| Compound | Space group | Theory | Remark | Formation enthalpy [eV atom⁻¹] | observed |
|---|---|---|---|---|---|
| TiO2 | C2/m | DFT (r2SCAN) | doubtful: two programs disagree under PBEsol | -3.28 | TiO2 (P42/mnm): formation enthalpy -943.9 kJ/mol (298 K, CODATA review of thermochemical data) |
| SrCu4Sb2 | R-3m | DFT (r2SCAN) | - | -0.30 | - |